In experiments on KI (Fm-3m), the band gap is 6.32 eV (from Wannier series limit, n=1 and 2 lines, optical exciton series).
Q: What does r²SCAN give for cubic KI (Fm-3m, No. 225)?
A: The calculated minimum vertical band gap is 4.627 eV.

Q: What does PBEsol give for trigonal ordered Ga0.5Al0.5N (P3m1, No. 156) (+2% strain along the [0001] axis, no transverse cell relaxation)?
A: The hole eff. mass (directional harmonic avg.) is 0.584 m₀, the E(ε) − E(0) is 4.947 meV/atom and the axial stress under uniaxial loading (tensile positive) is 7.395 GPa.

Task: estimate the PBEsol result for tetragonal ZrGa3 (I4/mmm, No. 139) (keeping the TaGa3 lattice).
Answer: density of states within about 0.2 eV of the Fermi energy 0.270 states/eV per atom, mean Fermi speed 7.241 10⁵ m/s, isotropically averaged Drude plasma energy 5.204 eV, ab-plane unscreened plasma frequency 5.313 eV, intraband plasma energy for polarisation parallel to the c axis 4.978 eV and directionally averaged resistivity–mean free path product 14.56 10⁻¹⁶ Ω m²

When SiS2 (I-42d) is measured, the volume is 21.34 Å³/atom (diffraction).
Task: estimate the LDA+SOC result for tetragonal SiS2 (P42/nmc, No. 137).
Answer: atomic volume 20 Å³/atom